First-principles data

CeCu2Si2 (I4/mmm) / r²SCAN / volume: 16.1 Å³/atom; vs experimental value: volume 16.59 Å³/atom (198 K, diffraction)
Ba₂SrCaTe₄ (P2/m) / r²SCAN / formation energy from the elements: -2.03 eV atom⁻¹
InSiO3 (P-31m) / SevenNet-l3i5 (machine-learned potential) (remark: without LO-TO splitting) / top zone-centre optical mode: 751 cm-1
MnFe₈ (I4/mmm) / PET-OMat-S (machine-learned potential) / elastic stiffness constant C44: 104.1 GPa / Poisson's ratio (Hill): 0.266 / vL (polycrystal): 5.602 km s⁻¹ / speed of sound (shear waves, polycrystal): 3.163 km s⁻¹ / θD from elastic constants: 466.4 K